1. SnTiSrBaO6 [F-43m, #216], in the unit cell of BaSrZrSnO6: DFT-PBEsol (remark: doubtful) directional harmonic mean hole mass ⟨1/mh*⟩⁻¹ 1.126 m₀
2. cubic barium titanate, ε_biax = +2.4% in the (001) plane, all other strains zero: PET-OMat-S (machine-learned potential) strain energy Es 16.41 meV per atom, half-trace of the in-plane stress tensor (compression negative) 7.840 GPa
3. PbV2LaO6 [Cmmm, #65]: PBE+U heat of formation -2.66 eV per atom
4. BiSbSe2Te, sheet: DFT-PBE electron affinity χ 4.61 eV
5. Ge2In2STe4 [Cm, #8]: SevenNet-l3i5 (machine-learned potential) heat of formation -0.17 eV per atom
6. simple cubic tin: optB88-vdW VRH shear modulus G 12.83 GPa, Hill Young's modulus EH 34.62 GPa, elastic tensor component C11 93.13 GPa, elastic tensor component C12 10.85 GPa, elastic tensor component C44 4.26 GPa, Poisson's ratio (Hill) 0.349 [experimental value: Sn (I41/amd): Young's modulus = 54.3 GPa (polycrystal, 291 K, cast, static or longitudinal vibrations); Sn (beta (white tin), I41/amd): Poisson's ratio = 0.33; Sn (tetragonal, I41/amd): shear modulus = 18.4 GPa]
7. Ruddlesden-Popper strontium orthotitanate: DFT-PBEsol (remark: without LO-TO splitting) highest-frequency Γ mode without LO–TO splitting 557 cm-1 [experimental value: highest zone-centre phonon = 578 cm⁻¹ (powder, Raman)]
8. ZnBa2TeO6 [Fm-3m, #225]: revPBE calculated lowest direct bandgap 0.546 eV
9. TiHf3O8 [Immm, #71], biaxially strained by +1.5% in the (001) plane: DFT-PBEsol directional harmonic mean hole mass ⟨1/mh*⟩⁻¹ 1.961 m₀, half-trace of the in-plane stress tensor (compression negative) 8.498 GPa
10. AlGaNAs [Pmm2, #25]: DFT-PBE a 3.521 Å, lattice constant b 3.678 Å, length of lattice vector c 5.122 Å, density 4.647 g/cm³, mean nearest-neighbour distance 2.115 Å, minimum distance from As to its nearest neighbors 2.395 Å
11. RuMn [Amm2, #38]: DFT (LDA) volume per atom 11.7 Å3/atom
12. 15R-zinc sulfide: DFT (LDA) (remark: doubtful: it includes the strain energy of another functional's geometry) total energy per atom referenced to the wurtzite (B4) structure -2.34 meV per atom
13. Ni3Pd2Co3 [Pm, #6], biaxially strained by -2% in the (001) plane: DFT-PBE average DOS within approximately ±0.2 eV of the Fermi level 1.254 states/eV per atom, spin polarization around the Fermi energy -77.35 %, maximum local spin moment 1.833 Bohr magnetons, strain energy Es 11.71 meV per atom, half-trace of the in-plane stress tensor (compression negative) -7.923 GPa
14. alpha-diniobium carbide [Pnma, #62], -1.6% uniaxial strain parallel to [010]: DFT-PBEsol volume per atom 13.6 Å3/atom
15. V4BiLiO12 [P-1, #2], P = 2.5 GPa: DFT (r2SCAN) me* 2.27 m₀
16. Cd2HgTe3 [C222], +1% biaxial strain in the (001) plane: DFT-PBE a 6.698 Å, lattice constant b 20.09 Å, length of lattice vector c 6.544 Å, density 6.096 g/cm³, mean nearest-neighbour distance 2.876 Å, minimum distance from Te to its nearest neighbors 2.874 Å
17. Ni4ZrCaGe4 [C2/m, #12]: DFT-PBEsol a 10.59 Å, lattice constant b 3.929 Å, length of lattice vector c 7.867 Å, density 7.173 g/cm³, mean nearest-neighbour distance 2.442 Å, conventional unit-cell parameter β 111.7 deg
18. NbTaLi2O6 [R-3, #148], biaxially strained by -1% in the (0001) plane: DFT-PBEsol out-of-plane strain normal to (0001) 0.728 %
19. Ni2PCl [P-4m2], +1% biaxial strain in the (001) plane: WC volume per atom 14.9 Å3/atom
20. zinc tin nitride (ZnSnN2) [R3m, #160]: DFT (r2SCAN) a 3.391 Å, length of lattice vector c 16.43 Å, density 6.459 g/cm³, mean nearest-neighbour distance 2.043 Å, minimum distance from Zn to its nearest neighbors 2.034 Å, longest Zn–neighbour distance in the first coordination sphere 2.106 Å
21. SnPb2GeS6 [Amm2, #38]: DFT-PBE calculated energy gap 1.24 eV
22. PbNbO3 [Pm-3m], -1.2% biaxial strain in the (001) plane: DFT-PBEsol volume per atom 13.0 Å3/atom
23. Fe3TlSe3 [P63/m], spins alternating (0001) planes: DFT-PBE volume per atom 21.1 Å3/atom
24. PdNi3GeSi3 [Pm], +2% uniaxial strain along [010], other dimensions held: DFT-PBE average DOS within approximately ±0.2 eV of the Fermi level 0.337 states/eV per atom, strain energy Es 2.704 meV per atom, uniaxial stress (tension positive) 3.286 GPa
25. lead diselenite (PbSe2O5) [P2_1/c, #14]: DFT (r2SCAN) (remark: doubtful) me* 1.68 m₀
26. PtZnO3 [Cmcm, #63]: DFT-PBE (remark: doubtful) directional harmonic mean hole mass ⟨1/mh*⟩⁻¹ 1.876 m₀
27. Ti2SnTeS2Se3, sheet: DFT-PBEsol mean nearest-neighbour distance 2.506 Å, out-of-plane distance between the outermost atoms 3.378 Å, a 3.548 Å, lattice constant b 18.91 Å, mean distance between the titanium site and the 6 closest atoms 2.560 Å
28. Ni8PdFe2Mn [Pmmm, #47]: WC volume per atom 11.1 Å3/atom
29. Ru3NbTa2 [P4/mmm, #123], biaxially strained by -2% in the (001) plane: DFT-PBE a 3.012 Å, length of lattice vector c 10.45 Å, density 13.28 g/cm³, mean nearest-neighbour distance 2.710 Å, minimum distance from Nb to its nearest neighbors 2.844 Å, longest Nb–neighbour distance in the first coordination sphere 3.492 Å
30. Zr2SSe3 [P3m1, #156]: rev-vdW-DF2 density 5.114 g/cm³, mean nearest-neighbour distance 2.653 Å, a 3.738 Å, length of lattice vector c 12.12 Å, mean distance between the zirconium site and the 6 closest atoms 2.664 Å
31. double perovskite BYNO, biaxially strained by -0.75% in the (110) plane: DFT-PBE density 6.024 g/cm³, mean nearest-neighbour distance 2.220 Å, minimum distance from Ba to its nearest neighbors 2.983 Å, longest Ba–neighbour distance in the first coordination sphere 3.026 Å, out-of-plane strain normal to (110) 0.559 % [experimental value: unstrained Ba2YNbO6 (Fm-3m): density = 6.11 g/cm³]
32. AlBN2 [P-6m2, #187]: DFT (LDA) volume per atom 10.7 Å3/atom